Calculations on hexagonal Laves phase ScFe2 in P6_3/mmc with MS2 yield a volume of 13.8 Å³ per atom. Measurements on ScFe2 (Fd-3m) find a volume of 14.53 Å³/atom (diffraction).
With vdW-DF-cx, we obtain for tausonite (SrTiO3) a volume of 11.9 Å³ per atom. As measured, SrTiO3 (Pm-3m) has a volume of 11.85 Å³/atom (diffraction).
With BEEF-vdW, we obtain for RbBO2 in R-3c a volume of 17.4 Å³ per atom. When it is measured, the volume is 16.12 Å³/atom (293 K, diffraction).
Calculations on CrB-type ScSi with rVV10 yield a volume of 18.2 Å³ per atom.